According to r2SCAN+rVV10, the CuFe2S6 (001) surface (P21212, #18) (nonmagnetic calculation) has a γ_surf of 0.6 J/m2.
At the r²SCAN level, the BaPPd (100) surface (P21/c, #14) shows a γ_surf of 0.6 J/m2.
At the HSE06+D3 level, AsClO3Pb (P-3, #147) shows a calculated direct gap Eg^dir of 4.38 eV, a mass density of 6.05 g/cm^3 and an energy relative to competing phases of 32 meV per atom.
At the VASP (PBEsol) level, WS2, doped with 10^17 cm⁻³ Ta, grown at 900 °C with anion share 0 shows a log10 hole carrier concentration (cm-3) of 16.80 and a dopant supersaturation of -1.57 eV.
At the r2SCAN+rVV10 level, the (411) surface of Ca3Ir4Ge4 (I-43m) shows a γ_surf of 1.6 J/m2.
According to our DFT code (LDA, rigid bands), H|Si1Ge1|H at −1% strain with 6×10¹² electrons per cm² has a Stark shift of the band gap of -56 meV, a voltage on the gate of 1.42 V and a capacitive effective thickness of 1.75 nm.
According to GGA-PBE, H6LaLi2Na (Fm-3m, #225) has a net magnetic moment μ of 0.0 Bohr magnetons per atom.
At the r2SCAN+rVV10 level, CsTi3Bi5 (P6/mmm) shows a net magnetic moment μ of 0.0 Bohr magnetons per atom.
At the r²SCAN level, RhIr3 (Pm-3m) shows a net magnetic moment μ of 0.0 Bohr magnetons per atom.
At the r²SCAN level, AcInPtSn2 (Imm2, #44) shows an atomic volume of 26 Å^3/atom.
According to HSE (33% exact exchange) defect and phase energies in mass action, ZnSe doped to 10^16 cm⁻³ with lithium, grown at 1000 °C in 10^0 bar of hydrogen with the anion chemical potential a fraction 0.55 of the way from the anion-poor to the anion-rich limit, and subsequently annealed at 450 °C has a common logarithm of the solubility per cubic centimeter of 20.42 and a dopant supersaturation of -1.17 eV.
According to r²SCAN, spinel Ag2MoO4 has an enthalpy of formation of -1.3 eV per atom. In the lab, Ag2MoO4 (Fd-3m) shows a formation enthalpy of -840.9 kJ/mol.
At the DFT code (PBEsol) level, SiC: 4H-SiC with 1 C and 1 N added, and 2 Si removed, structure bcf83d shows an energy difference ΔE with respect to the starting configuration of -0.63 eV.
According to optB86b-vdW, BiSbBr4Cl2 (C2) has a mass density of 4.49 g/cm^3 and an energy relative to competing phases of 18 meV per atom.
At the r2SCAN+D4 level, Bi2O4Zn (Pbcn, #60) shows a mass density of 8.09 g/cm^3.
According to HSE, ISc3Te4 (Cm, #8) has a calculated direct gap Eg^dir of 1.42 eV.
At the HSE level, Cd2O7Ta2 (Fd-3m, #227) shows a calculated direct gap Eg^dir of 4.10 eV.
At the r²SCAN level, PaRhSi3 (I4mm, #107) shows a largest atomic magnetic moment of 0.50 μ_B, a magnetization of 0.08 T, a modulus of the electron spin polarization P(EF) of 30 % and an energy of the lowest non-ferromagnetic order relative to the ferromagnetic state of 13 meV per magnetic atom.
At the r2SCAN+rVV10 level, NaNiP (P4/nmm) shows a net magnetic moment μ of 0.0 Bohr magnetons per atom.
According to VASP (LDA), ballistically displaced Hg in AlSb subjected to −2% strain has a threshold displacement energy of 6.41 eV, a threshold electron energy for displacement of 416 keV, a return barrier Eb of 0.132 eV and a volume change due to lattice relaxation around the pair of -19.0 Å³.
At the r2SCAN+rVV10 level, the (10-10) surface of Pt2B (P63/mmc) shows a work function φ of 5.5 eV.
According to r²SCAN, the Ac3Au2Si2 (001) surface (Immm, #71) has a γ_surf of 0.5 J/m2.
According to r²SCAN, LaFeCoSi2 (I-4m2) has a net magnetic moment μ of 0.0 Bohr magnetons per atom.
At the r2SCAN+rVV10 level, the Ba4Ge4H (001) surface (P21/m, #11) shows a γ_surf of 0.4 J/m2.